Computed values

When Zr2RuIn (P4/mmm) (at 16 GPa) is calculated with GGA-PBEsol, the density of states within about 0.2 eV of the Fermi level is 0.761 states/eV per atom and the mean Fermi velocity is 2.798 10⁵ m/s.
When ZnCdSi2P3As (P1) is calculated with GGA-PBEsol, the energy of formation is -0.22 eV/atom.
Experiment gives unstrained RuAl2 (Fddd) a density of 6.206 g/cm³ (X-ray). When RuAl₂ (I4/mmm) (-0.75% uniaxial deformation along [110]) is calculated with r²SCAN, the lattice constant a is 3.112 Å, the lattice constant c is 8.465 Å, the density is 6.280 g/cm³, the mean distance to the nearest neighbour is 2.571 Å, the shortest distance from Ru to its first shell of neighbours is 2.571 Å and the longest distance from Ru to its first shell of neighbours is 3.112 Å.
We ran vdW-DF3-opt2 on Mg2RhAl3 (R-3m) and found that its computed band gap is 0.00 eV.
When B7N5As2 (I-4m2) is calculated with r²SCAN, the energy of formation is -0.39 eV/atom.
We ran GGA-PBEsol on RbKInF₅ (Pmmm) and found that its volume is 20.4 Å³/atom.
When hexagonal perovskite Ba₅Nb₄O₁₅ is calculated with GGA-PBEsol, the lowest optical phonon at the zone centre (negative if imaginary) is 65.39 cm⁻¹.
When BaLaAgO₄ (I4mm) is calculated with r²SCAN+D4, the energy of formation is -2.21 eV/atom.
When Ti₆Al₂N (P3̄m1) is calculated with PET-OMat-S (machine-learned potential) (remark: without LO-TO splitting), the top optical phonon is 548 cm-1.
We ran r²SCAN on Ti₃Mo₃Al₂ (Pmm2) and found that its density of states within about 0.2 eV of the Fermi level is 1.277 states/eV per atom.
We ran r²SCAN on Ba₂V₃O₉ (P2₁) (+0.75% uniaxial deformation along [001]) and found that its largest spin moment on one atom is 0.769 μB.
Experiment gives AlH3 (Pnnm) a volume of 9.52 Å³/atom (293 K, diffraction). When AlH₃ (Immm) is calculated with LDA, the volume is 8.4 Å³/atom.
We ran HSE06 on TaPdZn₂ (P4/mmm) and found that its density of states within about 0.2 eV of the Fermi level is 0.278 states/eV per atom, its mean Fermi velocity is 7.177 10⁵ m/s, its shear modulus (Hill average) is 54.90 GPa, its Young's modulus (Hill average) is 147.2 GPa, its elastic constant C11 is 249.3 GPa and its elastic constant C12 is 91.42 GPa.
When Ti4GaO2S (P-6m2) is calculated with r²SCAN, the volume is 12.4 Å³/atom.
When RhLiCu₄ (F4̄3m) is calculated with r²SCAN, the phonon-limited resistivity at 300 K is 16.3 μΩ cm.
When HfSn3S5Se3 (R3m) is calculated with HSE06, the density is 5.175 g/cm³, the mean distance to the nearest neighbour is 2.585 Å, the lattice constant a is 7.491 Å, the lattice constant c is 18.46 Å and the mean distance from the Hf site to its 6 nearest neighbours is 2.634 Å.